crystal  space group  system  functional  remark  highest Γ-point phonon frequency [cm-1]  experiment
TiAg2Al  Fm-3m  -  HISS  without LO-TO splitting  238  -
tetragonal Co-Mn compound CoMn3  P4/nmm  -  DFT-PBEsol  doubtful; without LO-TO splitting  289  -
PtCo5Al6  Cmmm  -  SevenNet-l3i5 (machine-learned potential)  without LO-TO splitting  381  -
orthorhombic BeMn4Se3Te2  Imm2  -  SevenNet-l3i5 (machine-learned potential)  not the ground state; without LO-TO splitting  422  -
triclinic C22H2F10O2Se3  P-1  -  rVV10  without LO-TO splitting  3129  -
trigonal Al6P3AsSb2  P3m1  -  PET-MAD-S 1.6 (machine-learned potential)  without LO-TO splitting  447  -
tetragonal Cs2AgAuCl6 (cesium silver gold chloride)  I4/mmm  ε = +2.4% along [001], all other strain components zero  DFT-PBEsol  without LO-TO splitting  325  -
trigonal Pt-Cu-Ag-Pb compound Pt4Cu3AgPb8  P-3m1  -  MACE-MPA-0 (machine-learned potential)  without LO-TO splitting  190  -
monoclinic Ca2HfBiO6 (calcium hafnium bismuth oxide)  C2/m  -  SevenNet-0 (machine-learned potential)  without LO-TO splitting  684  -
orthorhombic La2AlSi2 (lanthanum aluminum silicide)  Immm  -  DFT-PBEsol  without LO-TO splitting  316  -
trigonal Rb2LiMnH6 (rubidium lithium manganese hydride)  P-3m1  -  DFT (LDA)  without LO-TO splitting  1629  -
tetragonal Ti-Cu-Zn compound TiCu2Zn  P4/mmm  -  DFT-HSE06  without LO-TO splitting  244  -
tetragonal Pt-Pd-Cu-Ga compound PtPdCuGa  P4mm  -  DFT-PBEsol  without LO-TO splitting  220  -
tetragonal Cd2GeO4  I4/mmm  -  MACE-MPA-0 (machine-learned potential)  without LO-TO splitting  661  -
rhombohedral Pt-Cu-Al compound Pt3CuAl3  R3m  -  SevenNet-0 (machine-learned potential)  without LO-TO splitting  441  -
trigonal GeBiTe3  P-31m  -  MACE-MPA-0+D3(BJ) (machine-learned potential)  without LO-TO splitting  266  -
tetragonal NaAgC2 (sodium silver carbide)  P42/mmc  -  PET-OMAD-S (machine-learned potential)  without LO-TO splitting  2005  NaAgC2 (P4/mmm): highest zone-centre phonon 1965 cm⁻¹ (powder, Raman)
PdSi4  Ccce  -  MACE-MPA-0 (machine-learned potential)  doubtful: it relaxed to a cell whose proportions differ from the given one's by over 8%; without LO-TO splitting  317  -
tetragonal Ta-Mo-Co compound TaMoCo  I4mm  -  DFT-r2SCAN  doubtful; without LO-TO splitting  242  -
monoclinic IrRuNiSi3 (iridium ruthenium nickel silicide)  Pm  -  MACE-MPA-0 (machine-learned potential)  without LO-TO splitting  339  -
L12 TiPd3  Pm-3m  (111)-plane biaxial strain: +2.4%  DFT (LDA)  without LO-TO splitting  223  -
tetragonal CsCd4N2As  P4/mmm  -  DFT-PBEsol  without LO-TO splitting  323  -
rhombohedral Ba2BiTaO6  -  under 9 GPa pressure  DFT-PBEsol  without LO-TO splitting  814  -
LuPt2Al2  P4/nmm  -  SevenNet-0 (machine-learned potential)  without LO-TO splitting  371  -
rhombohedral La6UO12 (lanthanum uranium oxide)  R-3  (0001)-plane biaxial strain: +0.5%  DFT-PBEsol  without LO-TO splitting  681  -
PdCo3B2  Fmm2  -  PET-OMat-S (machine-learned potential)  without LO-TO splitting  494  -
SrMg2La  Fm-3m  -  WC  without LO-TO splitting  189  -
orthorhombic Rh-Cu-Ag compound RhCu3Ag2  Amm2  -  PET-OMat-S (machine-learned potential)  without LO-TO splitting  214  -
monoclinic InSc3O6 (indium scandium oxide)  Cm  -  DFT-PBEsol  without LO-TO splitting  658  -
rhombohedral Mg2LuSbO6  R3  -  SevenNet-0 (machine-learned potential)  without LO-TO splitting  675  -
rhombohedral CrAlF6 (chromium aluminum fluoride)  R-3  -  DFT-PBEsol  without LO-TO splitting  668  -
monoclinic Sn3Ge2Si7  Cm  -  PET-OMat-S (machine-learned potential)  without LO-TO splitting  454  -